First-principles data

[DFT-LDA] ilmenite-type manganese metagermanate: highest spin moment of any atom = 4.692 μ_B; vs expt.: ordered moment 4.6 μB (for Mn, at 4.2 K, by neutron diffraction, on a powder)
[DFT-LDA] LiMnPO4 (lithium manganese(II) phosphate) in I-4: highest spin moment of any atom = 4.529 μ_B; vs expt.: LiMnPO4 (olivine, Pnma): ordered moment 4.29 μB (for Mn)
[r²SCAN+rVV10] A-type gadolinium sesquioxide, (0001) surface plane, 11.7 Å film: highest spin moment of any atom = 6.753 μ_B
[DFT (PBE)] double perovskite Ba2NiMoO6 in Fm-3m: highest spin moment of any atom = 1.584 μ_B; vs expt.: ordered moment 2.04 μB (for Ni, by neutron diffraction, on a powder)
[DFT (PBE)] LuAlO3 in R3m, Ti substituting for Lu, 1 in 7: highest spin moment of any atom = 0.827 μ_B
[DFT (PBEsol)] Na2MnCl4 in Pbam: highest spin moment of any atom = 4.298 μ_B
[DFT (PBEsol)] Ni2GeO4 in Fd-3m (remark: doubtful): highest spin moment of any atom = 0.001 μ_B; vs expt.: ordered moment 2.2 μB (spinel, for Ni, neutron diffraction)
[DFT (PBEsol)] MnV2O6 in C2/m: highest spin moment of any atom = 3.640 μ_B